Calculated properties

Calculations on the Fe2SeTe(100) surface (Pmmn) (5.8 Å thick) with MACE-MPA-0 (machine-learned potential) yield a surface energy per unit area of 0.56 J/m².
As measured, CoF2 (P42/mnm) has an ordered moment of 2.57 μB (for Co, at a low temperature). Calculations on CoF2 (cobalt fluoride) (P42/mnm) with PBEsol yield a maximum local spin moment of 2.627 Bohr magnetons.
Calculations on the TaNbC2(11-20) surface (R-3m) (6.3 Å thick) with PBE yield a mean NN distance of 2.133 Å, a vertical distance between the film's topmost and bottommost nuclei of 4.740 Å and a closest atom–atom distance of 2.080 Å.
Calculations on the (001) surface of In2B (Pnnm) (7.6 Å film) with PBE+D4 yield a work function of 3.92 eV.
Calculations on Ni2GeSi (P21/m) with SevenNet-0 (machine-learned potential) yield a V/N of 12.9 Å³ per atom.
With PBEsol, we obtain for the CrFeNiCu(110) surface (P4mm) (3.4 Å thick) a work function of 4.65 eV.
Calculations on a neutral Si-on-Ge antisite (site 2 of 5) in Ge5Si (P3m1) (24-atom cell, Ge-rich) with AM05 yield a formation energy E_f of -0.11 eV.
With r2SCAN+rVV10, we obtain for a sheet of 2H-WSSe (P63mc) (2 layers) a hole effective mass (harmonic mean over directions) of 1.021 mₑ.
With PBEsol, we obtain for the (11-20) surface of Tl2VCS (P-6m2) (6.9 Å film) a mean NN distance of 2.358 Å, a vertical distance between the film's topmost and bottommost nuclei of 6.545 Å and a closest atom–atom distance of 1.779 Å.
Calculations on PbSiGeC (I212121) with MACE-MPA-0 (machine-learned potential) yield a V/N of 19.2 Å³ per atom.
Calculations on the GaAl4As5(100) surface (Imm2) (4.0 Å thick) with PBEsol yield a calculated band-gap energy of 1.82 eV.
With vdW-DF-C09, we obtain for the ε-Ag3Sn(100) surface (9.5 Å thick) a DOS near EF (about ±0.2 eV) of 0.266 states/eV per atom.
Calculations on the zinc-blende SnGe(110) surface (H-capped slab of thickness 10.8 Å) with r²SCAN yield an ionization potential of 4.55 eV.
With Stillinger-Weber (force field), we obtain for HgZn3Te2Se2 (Cm) a V/N of 26.8 Å³ per atom.
Calculations on a 2D slab of 2H-tungsten ditelluride (1-layer slab) with optB86b-vdW yield a calculated direct gap Eg,dir of 1.134 eV.
With r²SCAN, we obtain for Ga2AlInSb4 (Pm) (remark: doubtful: it includes the strain energy of another functional's geometry) a GaAlSb2–GaInSb2 mixing energy (R3m endmembers as reference) of 2.990 meV atom⁻¹.
Calculations on a neutral S-on-Se antisite (site 2 of 3) in Nb2W2S5Se3 (P3m1) (48-atom cell) with GFN1-xTB (tight binding) yield a DOS near EF (about ±0.4 eV) of 0.525 states/eV per atom.
With PBE, we obtain for Pb4C3Ge (P3m1) an a-axis length of 3.918 Å, a unit cell dimension c of 13.44 Å, a calculated density of 8.712 g/cc, a mean NN distance of 2.384 Å and a closest atom–atom distance of 2.316 Å.
Calculations on the (001) surface of NiAl5 (P2/m) (6.6 Å film) with PET-OMat-S (machine-learned potential) yield a surface energy per unit area of 0.82 J/m².
Calculations on CrTaSe4 (Pmn21) with PBE yield a DOS near EF (about ±0.4 eV) of 0.310 states/eV per atom, a spin polarization around the Fermi energy of 14.49 % and a maximum local spin moment of 3.109 Bohr magnetons.
With LDA, we obtain for the (111) surface of NiSi2 (Fm-3m) (9.4 Å film) a DOS near EF (about ±0.2 eV) of 0.357 states/eV per atom.
Calculations on the CoMn(110) surface (Pm-3m) (6.0 Å thick) with PBE yield a DOS near EF (about ±0.2 eV) of 1.140 states/eV per atom, a spin polarization around the Fermi energy of 24.17 % and a maximum local spin moment of 3.138 Bohr magnetons.
Calculations on a neutral O interstitial in SiO2 (silica) (P6322) (36-site supercell) with PBE (remark: doubtful) yield a maximum local spin moment of 1.488 Bohr magnetons.
With PBEsol, we obtain for substitutional Zr on the Ti site in TiTaSi4 (C2) (1 in every 5 substituted) a substitution energy E_sub of 0.01 eV.
With PBE, we obtain for a (010) surface slab of WZrSi2 (~10 Å thick, indexed on the ordered crystal's axes) a DOS near EF (about ±0.2 eV) of 0.688 states/eV per atom.
Calculations on a sheet of MoPI (P63mc) (3 layers) with PBE+D3(BJ) yield a DOS near EF (about ±0.2 eV) of 0.393 states/eV per atom.
When TiO2 (Pbcn) is measured, the band gap is 3.18 eV (powder, nanostructure, valence-loss EELS and UV-VIS diffuse reflectance). With PBE, we obtain for the columbite titanium dioxide(100) surface (4.6 Å thick) a calculated band-gap energy of 3.06 eV.
When the (110) surface of Fe (Im-3m) is measured, the work function is 5.05 eV (bcc, single crystal, (110) face). With RPBE, we obtain for the alpha-iron(110) surface (5.9 Å thick) a work function of 4.70 eV.
With PBE, we obtain for substitutional P on the Se site (3-fold site) in Ir3Te4Se4 (P-1) (1 in every 12 substituted) a DOS near EF (about ±0.4 eV) of 0.355 states/eV per atom.
With HSEsol, we obtain for the B3SbAs2(010) surface (Imm2) (10.5 Å thick) a calculated band-gap energy of 0.67 eV.
Calculations on the (10-11) surface of Ag (silver) (R-3m) (4.9 Å thick) with SCC-DFTB (tight binding) yield a DOS near EF (about ±0.2 eV) of 0.362 states/eV per atom.
In experiments on CsI (Pm-3m), the formation enthalpy is -348 kJ/mol (298 K). Calculations on CsCl-type cesium iodide (Pm-3m) with PBEsol yield a heat of formation of -1.72 eV per atom.